First-principles data

1. orthorhombic CuPtSb(110) surface (Cmce), 9.8 Å slab: GGA-PBEsol surface energy 1.17 J m-2
2. Ta2NbW13 (Amm2): MACE-MPA-0 (machine-learned potential) bulk modulus B_0 347 GPa
3. orthorhombic PbO2 (lead(IV) oxide) (Pnnm), (001) face, 8.5 Å slab: HSE calculated E_g^dir 1.029 eV
4. rhombohedral CoCuAl3(11-20) surface (R3m), 8.2 Å slab: GGA-PBEsol calculated E_g 0.00 eV
5. monoclinic CaSnBr4 (C2/m), neutral oxygen interstitial defect (O_i), 36-atom supercell, elemental reference states: r²SCAN (remark: doubtful: it includes the strain energy of another functional's geometry) ΔE_f 0.28 eV
6. VSi2O6 (C2/c), (001) surface, 7.5 Å film: HSE12s (remark: doubtful: this k-mesh is coarse for a metal) vacuum work function 6.67 eV
7. BaS3 (Aea2): HSE calculated widest band gap in the vicinity of the Fermi level 2.192 eV, calculated HOMO-LUMO energy gap ΔE_HL 2.192 eV; vs experiment: BaS3 (P-421m): band gap 2.6 eV (film, 295 K, optical transmission)
8. cubic Co8N(111) surface (Fm-3m), 8.2 Å slab: r²SCAN (remark: doubtful: it includes the strain energy of another functional's geometry) surface energy 2.32 J m-2
9. tetragonal LaCu2Zn2 (I4/mmm), neutral missing zinc atom (VZn), supercell of 25 atoms: r²SCAN D(E) averaged from about 0.4 eV below to about 0.4 eV above E_F 0.576 states/eV per atom
10. clinopyroxene MgGeO3 (C2/c), Mo substituting for Mg (site 2 of 2), 8.33% Mo: r²SCANh (remark: doubtful: the moment doesn't fit the electron count, so bands are partly filled on this k-mesh) calculated widest band gap in the vicinity of the Fermi level 1.856 eV, calculated HOMO-LUMO energy gap ΔE_HL 0.000 eV, total spin moment per cell 2.5 μB, largest local magnetic moment (spin contribution) 1.916 μB; vs experiment: undoped MgGeO3 (Pbca): optical gap 5.68 eV (polycrystal, 295 K, diffuse reflectance)
11. trigonal Li2SiF6 (lithium fluorosilicate) (P321): HSE (remark: doubtful) harmonic mean of the directional hole effective masses 4.612 mₑ
12. Pd5Ni7, (100) surface slab, film thickness ca. 12 Å, Miller–Bravais indices {10-12} in the underlying hexagonal lattice: GGA-PBEsol vacuum work function 5.08 eV
13. trigonal Pd2SnSe3 (P-3), neutral missing palladium atom (VPd) (next to 4 Se and 2 Sn), 36-atom supercell, elemental reference states: GAM (remark: doubtful: it includes the strain energy of another functional's geometry) ΔE_f 0.04 eV
14. hexagonal Fe3As(10-10) surface (P63/mmc), 4.3 Å slab: mBEEF magnetic moment 1.91 Bohr magnetons per atom
15. trigonal HfRhGe (P31m), neutral antisite rhodium on the hafnium sublattice (RhHf), 27-atom supercell, elemental reference states: r²SCAN ΔE_f 1.43 eV
16. tetragonal Ca2MgRh2(100) surface (P4/mbm), 6.9 Å slab: GGA-PBEsol surface energy 1.18 J m-2